Task: estimate the GGA-PBEsol result for the point defect N_{O} in CuCs3O [P63/mmc, #194] (site fraction 1/6).
Answer: length of lattice vector a 7.810 Å, unit-cell parameter c 6.980 Å, average of the 6 shortest interatomic distances from the doping site 2.861 Å and relative change in mean atomic volume 1.260 %

Q: What does GGA-PBE give for InBi [F-43m]?
A: The volume is 40.3 Å³ per atom.
Experiment gives InBi (P4/nmm) a volume of 29.88 Å³/atom (diffraction).

Task: estimate the r²SCAN result for the (010) surface plane of brookite (TiO2) (film thickness 4.6 Å).
Answer: IP 8.42 eV
In the lab, TiO2 (anatase, I41/amd) shows an ionisation energy of 7.3 eV (valence band maximum relative to vacuum).

Q: What does HSE06 give for Pb6SSe3Te2 [Pm, #6]?
A: The computed largest energy gap near the Fermi level is 0.823 eV and the computed ε(lowest unoccupied) − ε(highest occupied) is 0.823 eV.